Within PBE, CrF6MnNa (R-3, no. 148) is found to have a cell volume per atom of 13.6 A^3/atom. In the lab, CrF6MnNa (P321) shows a volume of 12.98 Å³/atom (diffraction).

AgAsO3 (P-1) was studied in PBEsol, where its cell volume per atom equals 12.1 A^3/atom. In experiments on AgAsO3 (Pca21), the volume is 13.57 Å³/atom (diffraction).

F6HgPt (R-3, no. 148) (no spin) was studied in r2SCAN, where its cell volume per atom equals 14.1 A^3/atom.

Within PBE, Hf2KNO3 (Cmcm, no. 63) is found to have a cell volume per atom of 13.6 A^3/atom.

Within r2SCAN, BaGe2Ru2 (I4/mmm, no. 139) (no spin) is found to have a cell volume per atom of 21.3 A^3/atom.

Within HSE06, bismuth tantalate (Cmc2_1, no. 36) is found to have a cell volume per atom of 14.0 A^3/atom. As measured, BiTaO4 (Pnna) has a volume of 13.72 Å³/atom (diffraction).

CrF6K2Mg (P4/mmm, no. 123) was studied in r2SCAN, where its cell volume per atom equals 13.6 A^3/atom.

CoMnS2 (R3m, no. 160) was studied in r2SCAN+rVV10, where its cell volume per atom equals 19.2 A^3/atom.

metatitanic acid (Cm, no. 8) was studied in r2SCAN+rVV10, where its cell volume per atom equals 9.6 A^3/atom.

CrB-type YCo (Cmcm) was studied in r2SCAN, where its cell volume per atom equals 20.9 A^3/atom.

Within r2SCAN+U, Na2MnRuO4 (C2/m) is found to have a cell volume per atom of 11.1 A^3/atom.

KEu2TaO5 (Immm) was studied in PBE, where its cell volume per atom equals 15.7 A^3/atom.

Within r2SCAN+rVV10, BrIrTe (F-43m, no. 216) is found to have a cell volume per atom of 27.0 A^3/atom.

Within HSE06, LuO2Rb (R-3m, no. 166) is found to have a cell volume per atom of 16.4 A^3/atom. In the lab, LuO2Rb (R-3m) shows a volume of 15.98 Å³/atom (diffraction).

Within r2SCAN+U, F4MgMn (I4_1md, no. 109) is found to have a cell volume per atom of 12.0 A^3/atom.

NaMn2O4 (Pmma) was studied in r2SCAN+U, where its cell volume per atom equals 11.7 A^3/atom.